Simulation summary

InAlN2 (R-3m) by PBEsol → calculated smallest direct gap 2.279 eV [lab value: Al0.5In0.5N (alloy, wurtzite, P63mc): optical gap = 2.56 eV (film, sputtered on sapphire, degenerate n-type 10^20-10^21 cm-3, Burstein-Moss shifted)]
Mg2O4S (#13) by SevenNet-l3i5 (machine-learned potential) → polycrystalline shear modulus in the Voigt-Reuss-Hill approximation 17.52 GPa, VRH-averaged elastic modulus E 44.68 GPa
AgGaSSe (#6) by PBEsol → formation energy per atom -0.3 eV per atom
HfZr2TiSe8 (Pmm2) by PBEsol → ρ_calc 6.569 g/cm3, average distance from each atom to its closest neighbor 2.699 Å, cell parameter a 4.876 Å, lattice parameter b 6.568 Å, length of lattice vector c 8.214 Å, mean distance between the selenium site and the 10 closest atoms 3.054 Å
ordered Ti0.5Zr0.5N (#187) by PBE → net magnetic moment μ 0.1 μB/atom
As2GeS2Te2 (#44) by PET-OMat-S (machine-learned potential) → lowest optical phonon frequency at Γ (imaginary shown as negative) -191.4 1/cm
RbSO2F (P21/m), -1% biaxial strain in the (001) plane by mBJ (remark: doubtful) → harmonic mean of the directional hole effective masses 6.589 mₑ
wurtzite zinc telluride by PBEsol → cell volume per atom 28 Å³ per atom [lab value: volume = 27.59 Å³/atom (diffraction)]
CsI (Fm-3m), +3% biaxial strain in the (001) plane, other dimensions held by PBE+D3(BJ)+SOC → harmonic mean of the directional hole effective masses 1.155 mₑ, E_strain 8.222 meV atom⁻¹, average in-plane normal stress (+ tensile, − compressive) 0.697 GPa
Ga3As2Sb (I-4m2) by PET-OMAD-S+D3(BJ) (machine-learned potential) → polycrystalline shear modulus in the Voigt-Reuss-Hill approximation 34.47 GPa, VRH-averaged elastic modulus E 87.65 GPa, second-order elastic constant C11 115.2 GPa, second-order elastic constant C12 25.66 GPa, second-order elastic constant C13 49.67 GPa, second-order elastic constant C33 94.61 GPa
gallium arsenide, (110) in-plane biaxial strain of +2.4% by r2SCAN → calculated energy band gap 0.5 eV [lab value: unstrained GaAs (zincblende, F-43m): band gap = 1.5 eV]
zinc-blende ZnS (#216), under an applied pressure of 1.5 GPa by PBEsol → mean electronic dielectric constant ε_∞ 6.057, orientationally averaged refractive index in the long-wavelength limit 2.461, refractive index difference n_e − n_o 0.000 [lab value: ZnS (sphalerite, F-43m) at ambient pressure: refractive index = 2.37 (at 589 nm, mineral); ZnS (wurtzite, P63mc) at ambient pressure: size of the birefringence = 0.004 (single crystal, at 1400 nm); ZnS (zinc blende, F-43m) at ambient pressure: electronic permittivity = 5.1]
AlAs3In2 (#156), at the lattice parameters of In2GaAs3 by PBE → average distance from each atom to its closest neighbor 2.581 Å, mean distance between the aluminum site and the 4 closest atoms 2.552 Å
KNbO3 (Pm-3m) by HSE03 → calculated energy band gap 2.5 eV
SnSiC2 (P63mc) by PBE → second-order elastic constant C13 54.09 GPa, second-order elastic constant C33 396.7 GPa, second-order elastic constant C44 92.09 GPa
CdSnO2 (P4/mmm) by PBE → DOS near E_F (about ±0.2 eV) 0.126 states/eV per atom